Simulation summary

monoclinic H2CdO2 | r2SCAN | static permittivity: 7.5
Li2PtH6 [Fm-3m] | LDA | static permittivity: 10.8
GaIn4P2As3 [Imm2] | HSE06 | calculated band gap: 0.82 eV
hawleyite (cadmium sulfide), strained +4.5% in shear between [110] and [001] | PBEsol | lowest optical phonon at the zone centre (negative if imaginary): 231.3 cm⁻¹
CaMn2P2 [P2_1/m] | MS0 (remark: doubtful: it includes the strain energy of another functional's geometry) | energy of formation: -0.55 eV per atom
otavite (CdCO3) [R-3c], at 3 GPa | HSE06 | calculated smallest direct gap: 5.449 eV
HfPdGa [P-6m2] | PET-OMat-S (machine-learned potential) | energy of formation: -0.67 eV per atom
Li2MgSnSe4 [P2/m] | PET-OMAD-S+D3(BJ) (machine-learned potential) (remark: without LO-TO splitting) | top optical phonon: 332 cm⁻¹
Al3NPAs [Imm2] | PBEsol (remark: without LO-TO splitting) | top optical phonon: 509 cm⁻¹
In2ScAlAs4 [R3m] | PBEsol | mean electron mass: 0.08 electron masses
Ca3W2N6 [I4/mmm], ε_biax = -1.2% in the (001) plane | PBEsol | density of states within about 0.4 eV of the Fermi level: 0.099 states/eV per atom | energy relative to the unstrained cell: 4.293 meV/atom | mean in-plane stress, positive in tension: -4.306 GPa
C40 chromium disilicide | r2SCAN | bulk modulus: 219 GPa [lab value: bulk modulus 172 GPa (single crystal)]
SrLaRu [Cmcm] | MACE-MPA-0 (machine-learned potential) | lowest optical phonon at the zone centre (negative if imaginary): 16.94 cm⁻¹
Cu6SnWSe4S4 [Imm2] | HSE06 | energy of mixing from Cu6SnWSe8 and Cu6SnWS8 in the F-43m structure: 2.333 meV/atom
CdPt2In [Pmm2] | PBEsol | density of states within about 0.2 eV of the Fermi level: 0.274 states/eV per atom | mean Fermi velocity: 10.77 10⁵ m/s
RbCa2TaO5 [Immm] | r2SCAN (remark: doubtful) | hole mass (harmonic mean over directions): 2.128 m_e
BaMn2P2O [P4/mmm] | PBEsol | volume: 16.0 Å³ per atom
BN (boron nitride) [P-6m2] | HSE06 | calculated smallest direct gap: 5.828 eV [lab value: BN (hexagonal (layered), P63/mmc): smallest direct gap 6.42 eV (film, 300 K, photocurrent excitation spectroscopy)]
Fr2Tl2IBr3 [Pm] | HSE06 | volume: 47.1 Å³ per atom
LaMg2As2 [C2/m] | HSE12 | calculated band gap: 0.00 eV
Zn3Se2Te [C222] | M11-L | mean electron mass: 0.13 electron masses
Mg2SnGeP4 [I-4] | r²SCAN+rVV10 (remark: doubtful: it includes the strain energy of another functional's geometry) | energy of formation: -0.39 eV per atom
PdNiSn4 [P4/mmm] | r2SCAN | density of states within about 0.4 eV of the Fermi level: 0.374 states/eV per atom
Cd2HgSnS4 [Pmm2], with the lattice vectors of Cd2HgZnS4 | PBEsol (remark: without LO-TO splitting) | top optical phonon: 334 cm⁻¹
stannite Ag2CdSnS4 | B1WC | calculated band gap: 1.20 eV
Sc3In3SnGe2Al3 [P-1] | PET-OMat-S (machine-learned potential) | transverse speed of sound in a polycrystal: 2.174 km/s | elastic Debye temperature: 265.8 K
In3B2P4Sb [R3m] | LDA | density of states within about 0.2 eV of the Fermi level: 0.231 states/eV per atom
Ga4BAs5 [I-4m2], -2% uniaxial strain along [100] | GFN1-xTB (tight binding) | volume: 21.4 Å³ per atom
NaLi2Ag3C6 [R32] | PBEsol | energy of formation: 0.47 eV per atom
Pt10GaSn [P-1] | r²SCAN+SOC (remark: doubtful: it includes the strain energy of another functional's geometry) | energy of mixing from Pt5Sn and Pt5Ga in the C2/m structure: 3.730 meV/atom
WTaC2 [Pmm2] | PBEsol | lowest optical phonon at the zone centre (negative if imaginary): 148.3 cm⁻¹
TaNiCo4 [F-43m] | MACE-MPA-0 (machine-learned potential) | bulk modulus: 253 GPa